compound	symmetry	system	experimental value	method	calculated band gap [eV]
PbO	Pmn21	on the lattice of SnO	unstrained PbO (phase not stated): band gap 2.76 eV	GGA-PBEsol	1.50
IrMn	P4/mmm	-	-	TPSS	0.00
In6 S2 Se3 Te1	-	2D sheet	-	HSE06@PBE	2.42
cubic Al1 Ga1 W6	Pm3̄	-	-	r2SCAN meta-GGA	0.00
SnGeSe4	P21/c	-	-	GGA-PBEsol	0.00
rhombohedral Al1 Bi2 In1	R3m	on the lattice of InAlSb2	-	HSE06 hybrid DFT	0.00
cubic As1 Ga2 P1	F4̄3m	-	As1 Ga2 P1 (alloy, F-43m): band gap 2.0 eV (300 K)	HSE06@PBE	1.82
LaYAl2O6	R32	-	-	HSE06@PBE	6.68